Simulation summary

Be1 Te2 Zn1 (space group No. 26) by r²SCAN+rVV10 -> volume 25.2 Å³ per atom
H1 Na1 O1 (space group No. 63) by r2SCAN meta-GGA -> volume 9.5 Å³ per atom [experiment: H1 Na1 O1 (P21/m): volume 10.98 Å³/atom (diffraction)]
Hg1 Tb1 (space group No. 221) by r2SCAN meta-GGA -> volume 25.5 Å³ per atom [experiment: volume 24.88 Å³/atom (diffraction)]
stannite-type Cu2HgGeS4 by HSE06 hybrid DFT -> volume 20.2 Å³ per atom [experiment: volume 19.84 Å³/atom (diffraction)]
K1 Na1 Te4 Tl2 (space group No. 97) by r²SCAN+rVV10 -> volume 32.7 Å³ per atom
Ge1 Ir3 Mg2 (space group No. 166) by DFT (PBEsol) -> volume 15.9 Å³ per atom
As1 Mo1 N1 O7 (space group No. 5) by r²SCAN+D4 -> volume 14.3 Å³ per atom
Be2 Mg1 Ni3 (space group No. 191) by r2SCAN meta-GGA -> volume 11.2 Å³ per atom
Na2 S1 Se2 Ti1 (space group No. 59) by r²SCAN+rVV10 -> volume 22.3 Å³ per atom
Ge1 S1 Se1 Sr1 (space group No. 14) by r²SCAN+rVV10 -> volume 25.5 Å³ per atom
Ga1 N4 Ta1 Zn2 (space group No. 121) by r2SCAN meta-GGA -> volume 12.2 Å³ per atom
Hf1 O3 Pb1 (space group No. 38) by DFT-LDA -> volume 13.8 Å³ per atom [experiment: Hf1 O3 Pb1 (Pbam): volume 14.10 Å³/atom (100 K, diffraction)]
NaBCNH3 (space group No. 164) by HSE06 hybrid DFT -> volume 12.2 Å³ per atom
Ca4 F6 O19 Si9 (space group No. 3) by r2SCAN meta-GGA -> volume 13.5 Å³ per atom
Ag2 Ba1 Bi2 (space group No. 65) by r2SCAN meta-GGA -> volume 30.0 Å³ per atom
N4 P1 Rb1 W1 (space group No. 173) by r2SCAN meta-GGA -> volume 17.1 Å³ per atom